First-principles data

Task: estimate the DFT (r2SCAN) result for RuO2 (P42/mnm).
Answer: cell volume per atom 10.4 Å^3/atom
Experimentally, it has a volume of 10.45 Å³/atom (diffraction).

Q: What does DFT-PBEsol give for HfPtSi (F-43m)?
A: The cell volume per atom is 18.3 Å^3/atom.
In the lab, HfPtSi (Pnma) shows a volume of 15.91 Å³/atom (diffraction).